## CeIrPH (P4/nmm)
r2SCAN meta-GGA results
atomic volume: 15.8 Å³/atom

## monoclinic Mn<sub>2</sub>Al<sub>2</sub>Sb (C2/m)
r2SCAN meta-GGA results
atomic volume: 17.5 Å³/atom

## trigonal Au<sub>3</sub>Bi<sub>5</sub>Sb (P31m)
r2SCAN meta-GGA results
atomic volume: 28.1 Å³/atom

## trigonal Sr<sub>3</sub>MnTi<sub>2</sub>O<sub>9</sub> (P-3m1)
r2SCAN+U results
atomic volume: 11.6 Å³/atom

## tetragonal AgCuZnSnSe<sub>4</sub> (I-4)
r2SCAN+rVV10 results
atomic volume: 24.3 Å³/atom

## cubic Ir<sub>8</sub>B (Fm-3m), no spin
r2SCAN meta-GGA results
atomic volume: 13.6 Å³/atom

## triclinic Au<sub>3</sub>(BN<sub>4</sub>O<sub>12</sub>)(NO<sub>2</sub>)<sub>4</sub>(NO<sub>3</sub>)<sub>12</sub> (P-1)
HSE06+D3 results
atomic volume: 12.9 Å³/atom

## tetragonal NbZnAl<sub>2</sub> (P4/mmm)
r2SCAN meta-GGA results
atomic volume: 15.3 Å³/atom

## chalcopyrite CdSiAs2 (I-42d)
r2SCAN+D4 results
atomic volume: 23.7 Å³/atom

## cubic Zr<sub>7</sub>GaC<sub>8</sub> (Fm-3m), no spin
r2SCAN meta-GGA results
atomic volume: 12.9 Å³/atom

## orthorhombic Ti<sub>6</sub>GaSb (Amm2)
r2SCAN meta-GGA results
atomic volume: 17.1 Å³/atom

## orthorhombic NaNi<sub>3</sub>O<sub>5</sub> (Pnma)
r2SCAN meta-GGA results
atomic volume: 9.9 Å³/atom

## monoclinic FeTa<sub>2</sub>S<sub>6</sub> (C2/m)
r2SCAN+rVV10 results
atomic volume: 20.2 Å³/atom

## orthorhombic Nd<sub>2</sub>Ni<sub>11</sub>BeGe<sub>8</sub> (Amm2), no spin
r2SCAN meta-GGA results
atomic volume: 13.8 Å³/atom

## cubic Ba<sub>2</sub>MgMoO<sub>6</sub> (Fm-3m)
r2SCAN+rVV10 results
atomic volume: 13.1 Å³/atom

## monoclinic Ca<sub>2</sub>NiWO<sub>6</sub> (P2<sub>1</sub>/c)
r2SCAN+U+rVV10 results
atomic volume: 11.4 Å³/atom
observed: volume = 11.50 Å³/atom (diffraction)